First-principles data

Within HSE06, triclinic Al₁₃Ga₈Mg₂Sr₈Li₈SiN₃₁ in P1 is found to have a computed E_gap of 3.25 eV.
tetragonal Pb₃AgMg₄ in P4/mmm was studied in r2SCAN, where its computed E_gap equals 0.00 eV.
Within HSE06, cubic diboron trioxide (B₂O₃) in Ia3̄ is found to have a computed E_gap of 7.17 eV. Experimentally, B2O3 (amorphous) has an optical gap of 7.2 eV.
TiSiSe in P4/nmm was studied in PBEsol, where its computed E_gap equals 0.00 eV.
Within HSE06, tetragonal ThGa₂Na₂Si₃O₁₂ in I4₁/acd is found to have a computed E_gap of 5.88 eV.
NaSr7Zn8O16 in Cm was studied in r2SCAN, where its computed E_gap equals 0.00 eV.
Within HSE06, BaCu2GeSe4 in P3121 is found to have a computed E_gap of 1.61 eV. In experiments on it, the optical gap is 1.91 eV (at an unstated temperature).
Within r2SCAN+rVV10, trigonal Al₃AsP₂ in P31m is found to have a computed E_gap of 2.14 eV.
orthorhombic Hg₄Mg₁₁GeTe₁₆ in Pmm2 was studied in HSEsol, where its computed E_gap equals 0.79 eV.
Within r2SCAN, monoclinic Al₃Y₄Sr₄Ba₄SiO₁₇N₂F in Cm is found to have a computed E_gap of 2.97 eV.
monoclinic ScMg₂SbN₄ in P2/c was studied in HSE06, where its computed E_gap equals 3.59 eV.
trigonal Ta₅PaBa₃O₁₈ in P321 was studied in DD-r2SCANH with spin-orbit coupling, where its computed E_gap equals 6.63 eV.